Computed values

orthorhombic FeSb2 (space group Pnnm) by DFT-PBEsol -> density 8.574 g/cm3, average nearest-neighbor distance 2.528 angstrom, lattice constant a 5.774 angstrom, b lattice parameter 6.432 angstrom, lattice parameter c 3.123 angstrom, ⟨d⟩ from the Fe site to its 6 NNs 2.543 angstrom [measured: density 8.27 g/cm³ (marcasite, from X-ray cell), a = 5.821, b = 6.51, c = 3.167 Å (marcasite, 20 K, synchrotron powder XRD, on the paper's own axes)]
wurtzite InSb (space group P6_3mc) by DFT-PBEsol -> density 5.673 g/cm3, average nearest-neighbor distance 2.821 angstrom, lattice constant a 4.598 angstrom, lattice parameter c 7.566 angstrom, ⟨d⟩ from the Sb site to its 4 NNs 2.823 angstrom [measured: InSb (P63mc): a = 4.571, c = 7.522 Å (nanostructure, X-ray diffraction); InSb (cubic, F-43m): density 5.775 g/cm³ (300 K)]
cuprite (Cu2O), +3% uniaxial deformation along [110] by DFT-PBEsol -> density 6.202 g/cm3, average nearest-neighbor distance 1.840 angstrom, shortest Cu–neighbor distance in the first coordination shell 1.839 angstrom, maximum first-shell Cu–neighbour separation r_max 1.842 angstrom, strain averaged over the two transverse directions -1.507 % [measured: unstrained Cu2O (Pn-3m): density 6.1 g/cm³]
hexagonal ordered In0.5Al0.5As (space group P-6m2) by DFT-r2SCAN -> density 4.848 g/cm3, average nearest-neighbor distance 2.547 angstrom, lattice constant a 4.412 angstrom, lattice parameter c 5.927 angstrom, ⟨d⟩ from the As site to its 5 NNs 2.714 angstrom
monoclinic HfNb3Si4 (space group Pm) by DFT-PBEsol -> density 7.603 g/cm3, average nearest-neighbor distance 2.513 angstrom, lattice constant a 5.064 angstrom, b lattice parameter 3.738 angstrom, lattice parameter c 6.573 angstrom, interaxial angle β in the conventional cell 90.54 °
hexagonal ordered VS1.5Se0.5 (space group P-6m2) by PBE+D3(BJ) -> density 4.474 g/cm3, average nearest-neighbor distance 2.361 angstrom, lattice constant a 3.172 angstrom, lattice parameter c 23.60 angstrom, ⟨d⟩ from the V site to its 6 NNs 2.374 angstrom
CaMgSnO4 (space group I4mm) by DFT-PBEsol -> density 4.485 g/cm3, average nearest-neighbor distance 1.990 angstrom, lattice constant a 3.998 angstrom, lattice parameter c 11.45 angstrom, ⟨d⟩ from the Sn site to its 6 NNs 2.005 angstrom
orthorhombic In4NAs3 (space group Cmmm) by DFT-PBE -> density 6.866 g/cm3, average nearest-neighbor distance 2.660 angstrom, lattice constant a 8.079 angstrom, b lattice parameter 11.02 angstrom, lattice parameter c 3.793 angstrom, ⟨d⟩ from the N site to its 6 NNs 2.556 angstrom
rhombohedral MoHfCN (space group R3m) by DFT-PBEsol -> density 11.48 g/cm3, average nearest-neighbor distance 2.182 angstrom, lattice constant a 3.135 angstrom, lattice parameter c 15.33 angstrom, ⟨d⟩ from the Mo site to its 6 NNs 2.207 angstrom
trigonal GaSc2N3 (space group P-3m1) by DFT-PBE -> density 5.100 g/cm3, average nearest-neighbor distance 2.210 angstrom, lattice constant a 3.161 angstrom, lattice parameter c 7.588 angstrom, ⟨d⟩ from the Ga site to its 6 NNs 2.183 angstrom
Ir4Mn3Al (space group Im-3m) by DFT-PBEsol -> density 14.82 g/cm3, average nearest-neighbor distance 2.595 angstrom, lattice constant a 5.993 angstrom, ⟨d⟩ from the Ir site to its 8 NNs 2.595 angstrom
L10 PdZn by DFT-PBE -> density 9.866 g/cm3, average nearest-neighbor distance 2.675 angstrom, lattice constant a 2.902 angstrom, lattice parameter c 3.433 angstrom, ⟨d⟩ from the Pd site to its 12 NNs 2.751 angstrom [measured: a = 2.899, c = 3.346 Å (diffraction)]
NaCl-type ZrAs, +1.5% biaxial strain parallel to (001) by DFT-PBE -> density 6.601 g/cm3, average nearest-neighbor distance 2.720 angstrom, shortest Zr–neighbor distance in the first coordination shell 2.720 angstrom, maximum first-shell Zr–neighbour separation r_max 2.772 angstrom, lattice strain Δd/d_0 of the (001) planes -0.413 %
hexagonal ordered Co2Ge0.5Si0.5 (space group P-6m2) by DFT-PBE -> density 8.370 g/cm3, average nearest-neighbor distance 2.328 angstrom, lattice constant a 3.944 angstrom, lattice parameter c 4.956 angstrom, d_avg (Co site to first-shell neighbours) 2.523 angstrom
antiperovskite Mn3PdN (space group Pm-3m) by DFT-PBEsol (remark: not the ground state) -> density 8.253 g/cm3, average nearest-neighbor distance 2.088 angstrom, lattice constant a 3.857 angstrom, ⟨d⟩ from the Mn site to its 2 NNs 1.929 angstrom [measured: a = 3.98 Å (295 K)]
antiperovskite ZnCNi3 by DFT-PBE -> density 7.862 g/cm3, average nearest-neighbor distance 2.041 angstrom, lattice constant a 3.769 angstrom, ⟨d⟩ from the Zn site to its 12 NNs 2.665 angstrom
orthorhombic BaSrNbTiO6 (space group Pmmm) by DFT-r2SCAN -> density 5.919 g/cm3, average nearest-neighbor distance 2.170 angstrom, lattice constant a 4.022 angstrom, b lattice parameter 5.669 angstrom, lattice parameter c 5.681 angstrom, ⟨d⟩ from the Nb site to its 6 NNs 2.010 angstrom
hexagonal WAsBr (space group P-6m2) by rev-vdW-DF2 -> density 9.443 g/cm3, average nearest-neighbor distance 2.640 angstrom, lattice constant a 3.148 angstrom, lattice parameter c 13.88 angstrom, ⟨d⟩ from the W site to its 6 NNs 2.640 angstrom
MoSn3S7Te (space group R3m) by DFT-PBE -> density 4.412 g/cm3, average nearest-neighbor distance 2.539 angstrom, lattice constant a 7.697 angstrom, lattice parameter c 17.70 angstrom, ⟨d⟩ from the Mo site to its 6 NNs 2.425 angstrom
tetragonal Ga5Sb4Bi (space group I-4m2) by DFT-PBE -> density 5.656 g/cm3, average nearest-neighbor distance 2.705 angstrom, lattice constant a 4.430 angstrom, lattice parameter c 31.25 angstrom, ⟨d⟩ from the Ga site to its 4 NNs 2.711 angstrom
hexagonal AlBSb2 (space group P-6m2) by PBE+D3(BJ) -> density 4.010 g/cm3, average nearest-neighbor distance 2.393 angstrom, lattice constant a 4.145 angstrom, ⟨d⟩ from the Sb site to its 3 NNs 2.393 angstrom
monoclinic SbSeS (space group C2/m) by PBE+D3(BJ) -> density 5.356 g/cm3, average nearest-neighbor distance 2.459 angstrom, lattice constant a 15.81 angstrom, b lattice parameter 3.975 angstrom, lattice parameter c 11.33 angstrom, interaxial angle β in the conventional cell 125.9 °
rhombohedral Ga5Al2P2As5 (space group R3m) by DFT-PBEsol -> density 4.526 g/cm3, average nearest-neighbor distance 2.412 angstrom, lattice constant a 3.961 angstrom, lattice parameter c 67.98 angstrom, ⟨d⟩ from the Ga site to its 4 NNs 2.420 angstrom
cubic GeTe (space group F-43m) by rev-vdW-DF2 -> density 4.425 g/cm3, average nearest-neighbor distance 2.901 angstrom, lattice constant a 6.698 angstrom, shortest interatomic distance involving Ge 2.901 angstrom [measured: GeTe (R3m): density 6.14 g/cm³]